PBEsol predicts that PdPtCoY₄ in P2/m has a theoretical band gap of 0.0 eV.
SevenNet-0+D3(BJ) (machine-learned potential) predicts that MoW₃S₈ in Imm2 (-2% biaxial strain in the (010) plane) has a volume of 17 Å³ per atom.
PBEsol predicts that Bi₃La₄Te in P2/c (+1% biaxial strain in the (100) plane) has a volume of 35 Å³ per atom.
r²SCAN predicts that ZnCu₆Ni in P4/mmm (+1.5% biaxial strain in the (001) plane, other dimensions held) has a mean distance to the nearest neighbour of 2.542 Å, a shortest distance from Ni to its first shell of neighbours of 2.530 Å and a longest distance from Ni to its first shell of neighbours of 2.581 Å.
EAM (force field) predicts that Ag₅Ti₂ in I4/mmm (remark: without LO-TO splitting) has a highest zone-center phonon frequency of 257 cm⁻¹.
N12 gives Pb₄GeS₄Se in R3m a volume of 25 Å³ per atom.
r²SCAN predicts that SnGa₂MgN₄ in Pmm2 (remark: doubtful: two programs disagree under PBEsol) has a formation energy of -0.3 eV per atom.
r²SCAN predicts that Bi2SbS4 in Imma (-1% uniaxial strain along [100]) has a density of states within about 0.4 eV of the Fermi level of 0.312 states/eV per atom.
HSE06+D3 gives α-N in Pa-3 (started as Pa-3) a theoretical smallest direct gap of 9.607 eV and an energy relative to the R-3c structure of -1.50 meV/atom. When N2 (Pa-3) is measured, the optical gap is 8.5 eV (film, 6 K, VUV absorption).
SOGGA gives Y₂PrMg₅ in I4/mmm a density of states within about 0.2 eV of the Fermi level of 2.514 states/eV per atom, a spin polarisation near the Fermi level of 67.92 % and a largest spin moment on one atom of 2.082 μB.
r²SCAN predicts that GaIn₃SbAs₃ in R3m (at 4 GPa) has a volume of 27 Å³ per atom.
HSE06 gives Sb2WO6 in C2/m a theoretical band gap of 2.3 eV. Measurements on Sb2WO6 (P-1) find a band gap of 2.38 eV (nanostructure, UV-vis absorption edge of a suspension).
PBEsol gives NiGe₂ in Fm-3m a lowest optical phonon at the zone centre (negative if imaginary) of 185.2 cm⁻¹.
TM gives SiGe₅ in P2₁/m a hole mass (harmonic mean over directions) of 0.095 m_e.
rVV10 gives C₃₀H₁₅IN₉ in P1 (at 1 GPa) a net magnetic moment of 0.0 μB per atom.
PBEsol predicts that CdGeS₂ in P4/mmm (on the lattice of MgGeS2) has a bulk modulus of 102 GPa.
HSE06+D3(BJ) gives SnV₂WS₈ in P2/m (remark: doubtful: the cell isn't fully relaxed) a net magnetic moment of 0.2 μB per atom.
MACE-MPA-0 (machine-learned potential) gives SnCdCu₂Te₄ in I-42m a volume of 31 Å³ per atom.
PET-OMat-S (machine-learned potential) predicts that SrTeWO6 in P3 has a bulk modulus of 57 GPa.
BEEF-vdW gives NbAlCa₂O₆ in Fm-3m (remark: without LO-TO splitting) a highest zone-center phonon frequency of 859 cm⁻¹.
r2SCAN+rVV10 predicts that Sr2NiO3Br in P4/nmm has a formation energy of -2.3 eV per atom.
PET-OMat-S (machine-learned potential) gives Cr₂MnGeS₆ in R3 (R3 order with 38% unlike pairs) a shear modulus (Hill average) of 48.14 GPa, a Young's modulus (Hill average) of 113.2 GPa, an elastic constant C11 of 122.8 GPa, an elastic constant C12 of 25.76 GPa, an elastic constant C13 of 32.20 GPa and an elastic constant C33 of 100.0 GPa.
HSE06 gives Cd₂Ag₂ScLaAs₄ in P3m1 (on the lattice of LaScAg2Cd2P4) a theoretical smallest direct gap of 1.080 eV.
MVS predicts that Co2HfSi2 in I4/mmm (+3% uniaxial strain along [110], other dimensions held) has a density of states within about 0.2 eV of the Fermi level of 0.621 states/eV per atom.
PET-OMAD-S (machine-learned potential) gives AlNb₈ in I4/mmm (on the lattice of Nb8In) an elastic constant C44 of 23.54 GPa and a Poisson's ratio (Hill average) of 0.441.
r²SCAN predicts that Cd4ZnS5 in I-4m2 has an onset of strong absorption (10 per μm) of 3.185 eV, a reflectance at 589 nm of 19.55 %, a refractive index at 589 nm of 2.551, a refractive index at 193 nm of 2.377 and an extinction coefficient at 193 nm of 1.745.
SCAN+rVV10 gives 1T-TaS₂ a formation energy of -1.2 eV per atom. Experiment gives TaS2 (P63/mmc) a formation enthalpy of -1.223 eV/atom (powder, Kubaschewski's thermochemical tables).
r²SCAN gives In₄Ca₂SrO₉ in R32 a volume of 14 Å³ per atom.
MACE-MPA-0 (machine-learned potential) gives Ti3V3MoCo in R-3 (remark: without LO-TO splitting) a highest zone-center phonon frequency of 264 cm⁻¹.
r²SCAN gives tetrataenite (FeNi) (+2.25% uniaxial strain along [110]) (remark: without LO-TO splitting) a highest zone-center phonon frequency of 306 cm⁻¹.
BEEF-vdW gives La₈Sb₂Te₄SeS in C2/m a volume of 33 Å³ per atom.
HSE03 gives Mg₃Ni₂Y in P6/mmm a theoretical band gap of 0.0 eV.